## BiSbO4 (Cmmm)
r2SCAN results
volume: 14 Å³ per atom
experimental value: BiSbO4 (C2/c): volume 12.86 Å³/atom (293 K, diffraction)

## Al1 B1 N1 P1 (P3m1, No. 156), lattice fixed to that of GaBNP
HSE06 results
theoretical band gap: 2.0 eV